Calculated properties

crystal & space group & theory & Δn(ω→0) in the IPA & static refractive index in the independent-particle approximation & experiment \\
\hline
Rb$_{2}$Hg$_{3}$S$_{4}$ & No. 72 & r²SCAN+rVV10 with independent particles and HSE06's gap, at long wavelengths & 0.146 & 2.29 & - \\
ZnInAsTe & No. 31 & r²SCAN+rVV10 with independent particles and HSE06's gap, at long wavelengths & 0.016 & 3.05 & - \\
monoclinic NiP$_{2}$ & - & r²SCAN with independent particles and r²SCAN's gap, at long wavelengths & 1.041 & 4.68 & - \\
AgMoO2(AsO4) & P212121 & r²SCAN with independent particles and HSE06's gap, at long wavelengths & 0.193 & 2.08 & - \\
Ca$_{4}$AsCl$_{5}$ & No. 65 & r²SCAN with independent particles and HSE06's gap, at long wavelengths & 0.017 & 1.90 & - \\
BaHgO$_{2}$ & No. 166 & r²SCAN with independent particles and HSE06's gap, at long wavelengths & 0.292 & 1.88 & - \\
ScAsP$_{4}$ & No. 11 & r²SCAN with independent particles and G0W0's gap, at long wavelengths & 0.238 & 3.76 & - \\
InSn$_{2}$F$_{5}$ & No. 2 & r²SCAN with independent particles and HSE06's gap, at long wavelengths & 0.113 & 1.89 & - \\
AgTi$_{2}$(AsO$_{4}$)$_{3}$ & No. 167 & r²SCAN with independent particles and HSE06's gap, at long wavelengths & 0.040 & 1.89 & - \\
BiSF & No. 129 & r²SCAN+rVV10 with independent particles and r²SCAN+rVV10's gap, at long wavelengths & 0.714 & 3.32 & - \\
Rb$_{2}$O$_{2}$ & No. 71 & r²SCAN+rVV10 with independent particles and HSE06's gap, at long wavelengths & 0.122 & 1.62 & - \\
SbTeI & C2/m & r²SCAN+rVV10 with independent particles and r²SCAN+rVV10's gap, at long wavelengths & 0.659 & 3.57 & - \\
GaAl$_{2}$AsS$_{3}$ & No. 25 & r²SCAN+rVV10 with independent particles and HSE06's gap, at long wavelengths & 0.015 & 2.38 & - \\
α-GeTe & R3m & r²SCAN+rVV10 with independent particles and G0W0's gap, at long wavelengths & 0.554 & 5.77 & refractive index 6 (distorted rock-salt, electronic part, low-frequency (long-wavelength) limit) \\
SnNb2O6 & R3 & r²SCAN with independent particles and HSE06's gap, at long wavelengths & 0.055 & 2.29 & - \\
chalcopyrite CdGeP$_{2}$ & - & r²SCAN with independent particles and r²SCAN's gap, at long wavelengths & 0.015 & 3.33 & size of the birefringence 0.0135 (at 2100 nm, optically positive, prism), refractive index 3.15 (chalcopyrite, at 10600 nm) \\
ZnO & - & r²SCAN with independent particles and HSE06's gap, at long wavelengths & 0.010 & 1.94 & size of the birefringence 0.016 (zincite, at 589 nm, natural crystal, 99.63% ZnO), refractive index 1.99 (at 589 nm) \\
Zn$_{6}$Ge$_{3}$Se$_{5}$S$_{7}$ & No. 8 & r²SCAN with independent particles and HSE06's gap, at long wavelengths & 0.042 & 2.43 & - \\
Sc2MoO6 & P-31m & r²SCAN+rVV10 with independent particles and HSE06's gap, at long wavelengths & 0.070 & 2.48 & - \\
KAu$_{3}$Te$_{2}$ & No. 164 & r²SCAN+rVV10 with independent particles and HSE06's gap, at long wavelengths & 0.043 & 2.88 & - \\
TcO$_{3}$F & No. 113 & r²SCAN+rVV10 with independent particles and HSE06's gap, at long wavelengths & 0.101 & 2.25 & - \\
MgTeCl6 & R3 & r²SCAN+rVV10 with independent particles and G0W0's gap, at long wavelengths & 0.044 & 1.99 & - \\
Cs2PtS2 & Immm & r²SCAN+rVV10 with independent particles and HSE06's gap, at long wavelengths & 0.504 & 2.32 & - \\
CaAl$_{2}$Se$_{4}$ & No. 66 & r²SCAN with independent particles and G0W0's gap, at long wavelengths & 0.096 & 2.25 & - \\
GaO & No. 36 & r²SCAN+rVV10 with independent particles and HSE06's gap, at long wavelengths & 0.167 & 1.96 & - \\
NaNbOF$_{4}$ & No. 9 & r²SCAN+rVV10 with independent particles and HSE06's gap, at long wavelengths & 0.175 & 1.60 & - \\
AgAlSn$_{2}$P$_{4}$ & No. 82 & r²SCAN+rVV10 with independent particles and HSE06's gap, at long wavelengths & 0.019 & 3.28 & - \\
Ca2ZnWN4 & I-4 & r²SCAN with independent particles and HSE06's gap, at long wavelengths & 0.006 & 2.32 & - \\
BaCdSbH & P-3m1 & r²SCAN with independent particles and r²SCAN's gap, at long wavelengths & 0.381 & 3.25 & - \\
triclinic Ag$_{2}$Mo$_{2}$O$_{7}$ & - & r²SCAN with independent particles and HSE06's gap, at long wavelengths & 0.096 & 2.36 & - \\
Sr$_{2}$ZnMoO$_{6}$ & No. 87 & r²SCAN with independent particles and HSE06's gap, at long wavelengths & 0.003 & 2.21 & - \\
double perovskite Ca$_{2}$TiSiO$_{6}$ & - & r²SCAN with independent particles and G0W0's gap, at long wavelengths & 0.000 & 2.02 & - \\